DFT results

r²SCAN gives intermetallic ZrTa8Ni18 [No. 139] a volume per atom of 13.0 Å³ per atom.
GGA-PBEsol predicts that MgIn3As3Te [No. 12] has a volume per atom of 29.1 Å³ per atom.
r²SCAN predicts that Ti2W2B4C3 [R-3m] has a volume per atom of 9.3 Å³ per atom.
r²SCAN+rVV10 predicts that Sb2Te [R-3m] has a volume per atom of 32.9 Å³ per atom.
r²SCAN+rVV10 gives ordered In0.5Ga0.5Sb0.5As0.5 [No. 156] a volume per atom of 28.3 Å³ per atom.
r²SCAN gives intermetallic Ca2ThIr2 [No. 139] a volume per atom of 25.7 Å³ per atom.
r²SCAN gives LaY3Hf2Ta2N10 [No. 1] a volume per atom of 13.2 Å³ per atom.
r²SCAN predicts that B25C6N25 [Imm2] has a volume per atom of 9.2 Å³ per atom.
r²SCAN gives NiRuP2 (nickel ruthenium phosphide) [No. 31] a volume per atom of 13.1 Å³ per atom.
r²SCAN gives Zr3(CN2)N3 [Pmmm] a volume per atom of 14.3 Å³ per atom.
r²SCAN gives intermetallic Hf2ReIr [No. 123] a volume per atom of 17.3 Å³ per atom.
Experiment gives CuAlO2 (P63/mmc) a volume of 9.99 Å³/atom (diffraction). r²SCAN+U predicts that 2H-CuAlO2 [P63/mmc] has a volume per atom of 9.9 Å³ per atom.
r²SCAN gives TiTaC (titanium tantalum carbide) [No. 11] a volume per atom of 13.5 Å³ per atom.
As measured, FeSe (P4/nmm) has a volume of 19.65 Å³/atom (293 K, diffraction). r²SCAN+rVV10 predicts that FeSe (iron(II) selenide) [No. 119] has a volume per atom of 22.0 Å³ per atom.
r²SCAN predicts that Ba3PO2N2H [No. 15] has a volume per atom of 17.0 Å³ per atom.
Experiment gives BaTiO3 (R3m) a volume of 12.83 Å³/atom (diffraction). r²SCAN gives BaTiO3 (BTO) [No. 62] a volume per atom of 15.0 Å³ per atom.